Calculated properties

| formula | space group | case | theory | remark | result | measured |
|---|---|---|---|---|---|---|
| orthorhombic Ag3LiO2 | Ibam | - | revPBE | - | computed largest Eg near the Fermi energy 0.881 eV; computed energy gap between occupied and unoccupied states 0.881 eV | - |
| Lu2S3 | R-3c | (0001) surface, 9.0 Å film | LDA | - | electron affinity χ 4.86 eV | - |
| Sr2HfTiO6 | I4/m | (100) surface, 8.5 Å film | PBE | - | E_surf 1.04 J/m² | - |
| (100)-oriented monoclinic InO3Sc surface | C2/m | 11.5 Å thick | LDA | - | computed band-gap energy 1.94 eV | - |
| BiSbGa2Te6 | Pm | - | SevenNet-0+D3(BJ) (machine-learned potential) | - | lowest optical phonon frequency at Γ (imaginary shown as negative) 24.24 cm⁻¹ | - |
| (11-20)-oriented rhombohedral AlAsGa4P4 surface | R3m | 7.8 Å thick | PBEsol | - | average nearest-neighbor distance 2.343 Å; geometric slab thickness excluding atomic radii 6.601 Å; shortest nearest-neighbor distance 2.318 Å | - |
| Rb3Cr2Cl9 | P63/mmc | - | LAK | - | computed largest Eg near the Fermi energy 2.663 eV; computed energy gap between occupied and unoccupied states 2.663 eV | - |
| ScGaAlInO6 | R3 | - | LDA | doubtful | direction-averaged hole mass mh (harmonic mean) 2.933 m0 | - |
| (010)-oriented orthorhombic NTiZr surface | Cmmm | 11.5 Å thick | PBE | - | work function φ 3.32 eV | - |
| trigonal GaP | P3m1 | silicon-for-gallium substitution, +0.75% biaxial strain in the (0001) plane, 1/18 doping | HSE06 | doubtful | total magnetic moment per cell 1 Bohr magnetons | - |
| orthorhombic ordered NiSi0.5Ge0.5 | Pmc21 | - | MACE-MPA-0 (machine-learned potential) | - | cell volume per atom 12.9 Å³ per atom | - |
| (11-20)-oriented rhombohedral ordered Sc0.5Al0.5N surface | R3m | 8.2 Å thick | rSCAN | doubtful: it includes the strain energy of another functional's geometry | E_surf 1.56 J/m² | - |
| MnCoO3 | R-3 | - | PBE | not the ground state | computed band-gap energy 0.00 eV | - |
| orthorhombic Al3As2P | Imm2 | neutral vacancy on the arsenic sublattice, calculated in a cell of 30 atoms | PBEsol | - | computed largest Eg near the Fermi energy 0.762 eV; computed energy gap between occupied and unoccupied states 0.000 eV | - |
| (100)-oriented tetragonal Bi3Ca2K5 surface | I4/mmm | 5.7 Å thick | PBE | - | E_surf 0.23 J/m² | - |
| rhombohedral CoPd | R-3m | neutral palladium-on-cobalt antisite, calculated in a cell of 32 atoms | PBE | - | DOS within ~0.4 eV of EF 1.236 states/eV per atom; spin polarization near the Fermi level -70.91 %; total magnetic moment per cell 32.65 Bohr magnetons; largest on-site spin moment 1.930 Bohr magnetons | - |
| tetragonal ordered Zr0.2Ti0.8N | I4/m | neutral vacancy on the nitrogen sublattice (next to 5 Ti and 1 Zr), 30-atom cell, chemical potentials of the pure elements | LDA | doubtful: it includes the strain energy of another functional's geometry | E_form 3.60 eV | - |
| monoclinic ordered SnSe0.75S1.25 | Cm | two-dimensional structure, layer count 2 | HSE06 | - | computed direct band gap 1.724 eV | bulk SnSe0.75S1.25 (alloy, P-3m1): optical gap 1.71 eV (300 K, piezoreflectance) |
| rhombohedral BiSbSe2Te | R-3m | two-dimensional structure, 1 layer thick | PBEsol+D3 | doubtful: it includes the strain energy of another functional's geometry | enthalpy of formation -0.17 eV atom⁻¹ | - |
| RbKSn8P6O24 | R3 | - | MACE-MPA-0 (machine-learned potential) | - | polycrystalline shear modulus in the Voigt-Reuss-Hill approximation 13.51 GPa; aggregate Young's modulus Y (VRH) 31.17 GPa; highest Γ-point phonon frequency of the simulation cell 963.0 cm⁻¹; ΔE_mix vs. R3c KSn4P3O12 and R3c RbSn4P3O12 0.554 meV/atom; VRH Poisson's ratio 0.154; longitudinal wave velocity of the polycrystalline aggregate 3.012 km s⁻¹ | - |
| (001)-oriented rock-salt NTi surface | - | 4.2 Å thick | PBE | - | DOS within ~0.2 eV of EF 0.570 states/eV per atom | - |
| tetragonal Al2GaP3 | I-4m2 | - | GFN1-xTB (tight binding) | - | cell volume per atom 21.8 Å³ per atom | - |
| monoclinic ordered Ta1.5Nb0.5O5 | Cm | - | PBE | - | computed band-gap energy 1.91 eV | - |
| (11-20)-oriented CoO2Pt delafossite surface | - | 7.0 Å thick | PET-OMat-S (machine-learned potential) | - | E_surf 1.35 J/m² | - |
| AuCuSn2 | - | slab cut parallel to the (10-10) plane, thickness ~8 Å, In replacing the outermost Sn atoms | PW91 | - | DOS within ~0.2 eV of EF 0.361 states/eV per atom | - |
| (100)-oriented T′-phase CuLa2O4 surface | - | 8.0 Å thick | PBEsol | doubtful | DOS within ~0.2 eV of EF 0.436 states/eV per atom | - |
| MnFe2Ni3 | P2/m | - | PBE | - | magnetization M 1.54 μB per atom | - |
| ferroelectric LiNbO3 | R3c | (11-20) surface, 10.3 Å film | HSE06@PBE | - | computed direct band gap 5.070 eV | bulk LiNbO3 (R3c): smallest direct gap 4.3 eV (single crystal, 298 K, direct transition) |
| orthorhombic CoIrNiSi6 | Imm2 | - | r²SCAN+rVV10 | - | DOS within ~0.4 eV of EF 0.234 states/eV per atom; ΔE_mix vs. Immm CoNi2Si6 and Immm CoIr2Si6 -7.328 meV/atom | - |
| (110)-oriented tetragonal NiPtSi2 surface | P4mm | 4.6 Å thick | LDA | - | average nearest-neighbor distance 2.322 Å; geometric slab thickness excluding atomic radii 2.560 Å; shortest nearest-neighbor distance 2.257 Å | - |
| orthorhombic O2Ti | Pnma | - | PBE | - | computed direct band gap 3.318 eV | O2Ti (anatase, I41/amd): smallest direct gap 3.5 eV |
| Cd2AsBr | P3m1 | - | PBE | - | cell parameter a 4.531 Å; unit-cell edge length c 7.445 Å; density ρ 4.763 g cm⁻³; average nearest-neighbor distance 2.673 Å; shortest nearest-neighbor distance 2.566 Å | - |